Computed values

| compound | symmetry | case | experiment | functional | theoretical band-gap energy [eV] |
|---|---|---|---|---|---|
| tetragonal ordered Mg₀.₅Zn₀.₅F₂ | I4₁/amd | using the CdZnF₄ cell parameters | - | HSE06@PBE | 5.73 |
| orthorhombic ZnMgSiO₄ | I2₁2₁2₁ | under uniaxial strain of +0.5% in the [010] direction | - | DFT-PBEsol | 3.39 |
| rhombohedral ordered Cd₀.₅Hg₀.₅Se₀.₅Te₀.₅ | R3m | - | - | DFT (LDA) | 0.00 |
| monoclinic Se (selenium) | C2/m | at 1.5 GPa | Se (P3121) at ambient pressure: band gap 1.8 eV (0 K) | DFT-r2SCAN | 0.00 |
| cubic barium fluoride | Fm3̄m | - | band gap 10.6 eV | HSE06@PBE | 8.64 |
| hexagonal CO₂ (carbon dioxide) | P6₄22 | - | - | HSE06@PBE | 8.68 |
| hexagonal Co₆MoTa | P6̄m2 | (0001) plane strained biaxially by -0.75% | - | DFT-PBE | 0.00 |
| tetragonal MgKP | P4/nmm | - | - | GW (G0W0 from PBE) | 2.49 |
| hexagonal TiTaS₂Se₂ | P6̄m2 | - | - | DFT-PBE | 0.00 |
| monoclinic ordered NbW₀.₅Mo₀.₅ | P2/m | (100) plane strained biaxially by -3.6% | - | DFT-PBE | 0.00 |
| orthorhombic perovskite BTO | - | - | BaTiO3 (tetragonal perovskite): band gap 3.2 eV (approximate value) | GW (G0W0 from LDA) | 3.79 |
| HfZrS4 | Pmmn | - | - | DFT-PBEsol | 0.66 |
| WMoN2 | P-3m1 | +1% uniaxial strain along [0001] | - | DFT-r2SCAN | 0.00 |
| CaMnN2 | P63/mmc | no spin | - | rSCAN | 0.00 |
| rhombohedral Ta₃TiN₄ | R3̄m | at 2 GPa | - | DFT-PBEsol | 0.00 |
| orthorhombic SnZnPAs | I2₁2₁2₁ | - | - | HSE06@PBE | 0.83 |
| TaPbSe2 | P-6m2 | at 3 GPa | TaPbSe2 (P-6m2) at ambient pressure: band gap 0 eV (a metal, no gap) | DFT-PBEsol | 0.00 |
| YGaN2 | P3m1 | - | - | DFT (LDA) | 0.95 |
| In4Se3S | P3m1 | - | - | B3LYP | 1.48 |
| Mg3ZnO4 | Cmmm | -1% biaxial strain in the (001) plane | - | HSE06@PBE | 5.40 |
| tetragonal AlNbN | P4/nmm | - | - | optB88-vdW | 0.00 |
| monoclinic Li₂NaF₃ | P2₁/m | - | - | LDA (VWN) | 7.23 |
| orthorhombic Na₃Sb (sodium antimonide) | Pmm2 | under uniaxial strain of +2.4% in the [010] direction | Na3Sb (hexagonal, Na3As type, P63/mmc): band gap 1.1 eV (n-type) | PBE+D3 | 0.00 |
| CdGeAs2 | Aem2 | -0.8% biaxial strain in the (100) plane | unstrained CdGeAs2 (chalcopyrite, I-42d): band gap 0.53 eV (298 K) | rVV10 | 0.00 |
| cubic TiO₂ (titanium dioxide) | Fd3̄m | - | TiO2 (anatase, I41/amd): band gap 3.2 eV (bulk) | DFT-PBE | 3.30 |
| cubic SZO | Pm3̄m | - | - | DFT-PBE | 3.20 |
| Ba2SrO3 | P-3m1 | at 1 GPa | - | HSE06@PBE | 3.94 |
| hexagonal BiAuBa | P6₃/mmc | - | - | DFT-HSE06 | 0.00 |
| GaAl2N3 | Cmc21 | +3% shear strain between [010] and [100] | GaAl2N3 (alloy, P63mc): band gap 4.87 eV (film, optical transmittance and reflectance) | PBE+D3 | 3.52 |
| monoclinic TaSbO₅ | Pm | - | - | PBE0@PBE | 3.45 |
| tetragonal SnHfSr₂O₆ | P4/mmm | P4mm symmetry prior to optimization | - | HSE06@PBE | 4.47 |
| Si (silicon) | - | - | band gap 1.1 eV (diamond structure, 0 K) | DFT-HSE06 | 1.34 |